First-principles data

When InP (indium phosphide) is calculated with DFT (PBE), the V/N is 26.5 Å³ per atom. Experiment gives it a volume of 25.03 Å³/atom (diffraction).
We ran r2SCAN meta-GGA on Ca5TiMn4O15 (Pmm2) and found that its magnetic moment per atom is 0.48 μB per atom.